Within PBEsol, KLaC2O6 [Cm] is found to have a lattice constant a of 6.367 angstrom, a b lattice parameter of 5.181 angstrom, a cell length c of 8.337 angstrom, a ρ_calc of 3.703 g/cm^3, a nearest-neighbor distance averaged over all atoms of 1.542 angstrom and a β angle of the conventional unit cell of 103.6 degrees.
Within PBEsol, LiAsSe2 [Cc] is found to have a lattice constant a of 12.23 angstrom, a b lattice parameter of 5.384 angstrom, a cell length c of 5.476 angstrom, a ρ_calc of 4.812 g/cm^3, a nearest-neighbor distance averaged over all atoms of 2.470 angstrom and a β angle of the conventional unit cell of 113.4 degrees.
F on the O site (next to 3 Mg and 1 Ti) in tetragonal magnesium orthotitanate (1 out of 16) was studied in LDA, where its lattice constant a equals 5.926 angstrom, its cell length c equals 8.337 angstrom, its mean dopant–neighbour distance over the 4 closest atoms equals 2.112 angstrom and its relative change in volume per atom equals 0.608 %.
Nb2AsP [Imm2] was studied in PBE, where its lattice constant a equals 3.383 angstrom, its b lattice parameter equals 3.430 angstrom, its cell length c equals 11.59 angstrom, its ρ_calc equals 7.204 g/cm^3, its nearest-neighbor distance averaged over all atoms equals 2.565 angstrom and its shortest interatomic distance equals 2.537 angstrom.
As substituting for Se in cubic Na3SbSe4 [I-43m] (1 in 16) was studied in PBEsol, where its lattice constant a equals 7.390 angstrom, its mean dopant–nearest-neighbour distance equals 2.544 angstrom and its relative change in volume per atom equals -0.701 %.
Within PBEsol, a two-dimensional structure of Hf2Zr2Se4Te3S is found to have a lattice constant a of 7.514 angstrom, a b lattice parameter of 13.03 angstrom, a nearest-neighbor distance averaged over all atoms of 2.666 angstrom, a vertical height h between the lowest and highest atoms of 3.430 angstrom and a mean Zr–neighbor distance (6 nearest neighbors) of 2.748 angstrom.
W on the Mo site (next to 3 C and 3 N) in Mo2Cr2CN3 [P3m1] (25% W doping) was studied in PBEsol, where its lattice constant a equals 2.795 angstrom, its cell length c equals 10.66 angstrom, its mean dopant–neighbour distance over the 6 closest atoms equals 2.142 angstrom and its relative change in volume per atom equals 0.382 %.
Br on the Se site in β-gallium selenide [P63/mmc] (1-in-16 doping, with +2.4% equibiaxial strain parallel to (0001)) was studied in PBE+D3(BJ), where its lattice constant a equals 3.868 angstrom, its cell length c equals 15.79 angstrom, its mean dopant–neighbour distance over the 3 closest atoms equals 2.678 angstrom and its relative change in volume per atom equals -0.470 %.
inverse spinel cadmium stannate [Imma] was studied in PBE, where its lattice constant a equals 6.529 angstrom, its b lattice parameter equals 6.571 angstrom and its cell length c equals 9.571 angstrom.
Within PBEsol, N on the C site in wurtzite silicon carbide (1-in-18 doping, with -0.75% equibiaxial strain parallel to (0001)) is found to have a lattice constant a of 3.052 angstrom, a cell length c of 5.044 angstrom, a mean dopant–neighbour distance over the 4 closest atoms of 1.901 angstrom and a relative change in volume per atom of -0.210 %.
Within PBE, hcp cadmium [P63/mmc] is found to have a lattice constant a of 3.004 angstrom, a cell length c of 5.923 angstrom, a ρ_calc of 8.062 g/cm^3, a nearest-neighbor distance averaged over all atoms of 3.004 angstrom and a shortest interatomic distance of 3.004 angstrom. Measurements on it find a = 2.98, c = 5.62 Å (hcp, 298 K) and a density of 8.7 g/cm³ (298 K).
Within PBE, Cl substituting for C in rock-salt TaC [Fm-3m] (1 in 16) is found to have a lattice constant a of 4.531 angstrom, a mean dopant–neighbour distance over the 6 closest atoms of 2.532 angstrom and a relative change in volume per atom of 3.586 %.
Cl on the C site (next to 1 Nb and 5 Ti) in Ti7NbC4 [R3m] (12.5% Cl doping) was studied in PBE, where its lattice constant a equals 6.171 angstrom, its cell length c equals 15.08 angstrom, its mean dopant–neighbour distance over the 6 closest atoms equals 2.335 angstrom and its relative change in volume per atom equals 2.390 %.
CdHg2SeTe2 [P3m1] was studied in r2SCAN, where its lattice constant a equals 4.551 angstrom and its cell length c equals 11.13 angstrom.
Vanadium on the Ti site in HfTiB4 [P6/mmm] (1 out of 4) was studied in r2SCAN, where its lattice constant a equals 3.079 angstrom, its cell length c equals 6.653 angstrom, its mean dopant–neighbour distance over the 12 closest atoms equals 2.368 angstrom and its relative change in volume per atom equals -1.109 %.
Mg2SSe [P-4m2] was studied in r2SCAN, where its lattice constant a equals 4.100 angstrom and its cell length c equals 5.788 angstrom.
In on the Sn site in alpha-tin monoxide [P4/nmm] (25% In doping) was studied in r2SCAN+D3(BJ), where its lattice constant a equals 3.754 angstrom, its cell length c equals 4.647 angstrom, its mean dopant–neighbour distance over the 4 closest atoms equals 2.257 angstrom and its relative change in volume per atom equals -4.976 %.
Within PBEsol, orthorhombic tridymite (silica) [C2221] is found to have a lattice constant a of 4.971 angstrom, a b lattice parameter of 8.843 angstrom, a cell length c of 8.324 angstrom, a ρ_calc of 2.181 g/cm^3, a nearest-neighbor distance averaged over all atoms of 1.625 angstrom and a shortest interatomic distance of 1.619 angstrom. In experiments on it, a = 5.034, b = 8.755, c = 8.212 Å (diffraction, on the paper's own axes) and the density is 2.26 g/cm³ (α-tridymite).
A Ge substitutional in orthorhombic arsenic (1 out of 24) was studied in PBE+D3(BJ), where its lattice constant a equals 3.720 angstrom, its b lattice parameter equals 10.91 angstrom, its cell length c equals 4.261 angstrom, its mean dopant–neighbour distance over the 3 closest atoms equals 2.528 angstrom and its relative change in volume per atom equals -0.658 %.
Se substituting for S in ScS [R-3m] (under +3% of biaxial strain in the (111) plane, 1 in 16) was studied in PBE, where its lattice constant a equals 3.803 angstrom, its cell length c equals 8.830 angstrom, its mean dopant–neighbour distance over the 6 closest atoms equals 2.759 angstrom and its relative change in volume per atom equals 0.682 %.
Within PBEsol, ScGaAl2As4 [I4/mmm] is found to have a lattice constant a of 5.345 angstrom and a cell length c of 10.65 angstrom.
MnNiP2S6 [C2] was studied in rev-vdW-DF2, where its lattice constant a equals 5.883 angstrom, its b lattice parameter equals 10.20 angstrom and its cell length c equals 6.614 angstrom.
Within PBEsol, P on the Si site in Ge3Si [P-4m2] (1 out of 8) is found to have a lattice constant a of 3.983 angstrom, a cell length c of 5.613 angstrom, a mean dopant–neighbour distance over the 4 closest atoms of 2.425 angstrom and a relative change in volume per atom of 0.444 %.
Within r2SCAN, Ta on the Hf site (next to 2 C and 4 N) in Hf4CN3 [Pm-3m] (1 out of 16) is found to have a lattice constant a of 4.533 angstrom, a mean dopant–neighbour distance over the 6 closest atoms of 2.269 angstrom and a relative change in volume per atom of -0.584 %.
calcium metavanadate [C2/m] was studied in PBE, where its lattice constant a equals 10.82 angstrom, its b lattice parameter equals 3.657 angstrom, its cell length c equals 7.258 angstrom, its ρ_calc equals 2.800 g/cm^3, its nearest-neighbor distance averaged over all atoms equals 1.791 angstrom and its β angle of the conventional unit cell equals 100.7 degrees. As measured, CaV2O6 (C2/m) has a = 10.049, b = 3.671, c = 7.033 Å (powder XRD, on the paper's own axes).
Within PBEsol, Bi on the Sn site (site 1 of 2) in Au3Ag3Sn2 [P-6m2] (25% Bi doping) is found to have a lattice constant a of 6.050 angstrom, a cell length c of 4.747 angstrom, a mean dopant–neighbour distance over the 12 closest atoms of 3.021 angstrom and a relative change in volume per atom of 2.216 %.
C on the N site (site 3 of 4) in Sc4In3N7 [C2/m] (1 out of 14) was studied in PBE, where its lattice constant a equals 10.33 angstrom, its b lattice parameter equals 4.624 angstrom, its cell length c equals 7.267 angstrom, its mean dopant–neighbour distance over the 6 closest atoms equals 2.302 angstrom and its relative change in volume per atom equals 0.809 %.
hexagonal Ni3Sn was studied in PBEsol, where its lattice constant a equals 5.230 angstrom and its cell length c equals 4.195 angstrom. As measured, it has a = 5.309, c = 4.255 Å (Mg3Cd type (D0_19), low-temperature form, Sn-rich limit of homogeneity range).
Within r2SCAN, KYS2 [R-3m] is found to have a lattice constant a of 4.042 angstrom, a cell length c of 21.95 angstrom, a ρ_calc of 3.082 g/cm^3, a nearest-neighbor distance averaged over all atoms of 2.871 angstrom and a shortest interatomic distance of 2.765 angstrom. When it is measured, a = 4.022, c = 21.884 Å (293 K, diffraction).
O substituting for N (site 2 of 4) in Hf3Nb5N8 [Pmm2] (1 in 16) was studied in PBEsol, where its lattice constant a equals 3.013 angstrom, its b lattice parameter equals 10.98 angstrom, its cell length c equals 5.224 angstrom, its mean dopant–neighbour distance over the 6 closest atoms equals 2.253 angstrom and its relative change in volume per atom equals 0.171 %.
Zn substituting for Al (11-fold site) in δ-Al3Ni2 [P-3m1] (1 in 18) was studied in PBE, where its lattice constant a equals 4.033 angstrom, its cell length c equals 4.928 angstrom, its mean dopant–neighbour distance over the 11 closest atoms equals 2.683 angstrom and its relative change in volume per atom equals 0.040 %.
Within PBE, Bi substituting for Ge in Ge2SiN4 [I-42d] (1 in 8) is found to have a lattice constant a of 6.920 angstrom, a cell length c of 6.722 angstrom, a mean dopant–neighbour distance over the 4 closest atoms of 2.197 angstrom and a relative change in volume per atom of 4.930 %.